Computed values

Within HSE06, a (001)-oriented IrAsTe surface (space group No. 14) (film thickness 9.3 Å) is found to have an EA of 4.45 eV.
a (10-10)-oriented Ag2Cr2TiSe6 surface (space group No. 162) (film thickness 10.8 Å) was studied in HSEsol (remark: doubtful: this k-mesh is coarse for a metal), where its EA equals 4.93 eV.
Within SCAN+rVV10, a (001) film of RbTiSe2 (thickness: approx. 8 Å, indexing: ordered cell, substitution: S for outermost Se) is found to have an EA of 3.65 eV.
a (11-20)-oriented Ca2NCl surface (space group No. 194) (film thickness 7.2 Å) was studied in HISS, where its EA equals 1.43 eV.
Within HSE06, a (010)-oriented BiGaSe3 surface (space group No. 11) (film thickness 11.7 Å) is found to have an EA of 4.03 eV.
Measurements on SnS (orthorhombic (GeS-type, Pnma)) find an electron affinity of 3.78 eV ((100) face, photoemission plus optical absorption). Within HISS, the (100) surface of SnS (space group I4/m) (16.6 Å film) is found to have an EA of 3.78 eV.
a (010)-oriented ordered Cs0.4Li0.6I surface (space group No. 12) (film thickness 7.0 Å) was studied in HSE03+SOC, where its EA equals 1.65 eV.
a (100)-oriented Pb4SnTe5 surface (space group No. 139) (film thickness 9.1 Å) was studied in HSE06, where its EA equals 3.69 eV.
Within SCAN+rVV10, a (100)-oriented ScAsS surface (space group No. 129) (film thickness 10.9 Å) is found to have an EA of 4.51 eV.
Within r²SCAN, a (11-20)-oriented CsYbS2 surface (space group No. 166) (film thickness 5.9 Å) (remark: 4f levels left out) is found to have an EA of 1.80 eV.
Within LDA, a (110)-oriented SrTcO3 surface (space group No. 12) (film thickness 10.4 Å) is found to have an EA of 3.40 eV.
a (010)-oriented GaAl2N3 surface (space group No. 9) (film thickness 9.4 Å) was studied in HSE06, where its EA equals 2.83 eV.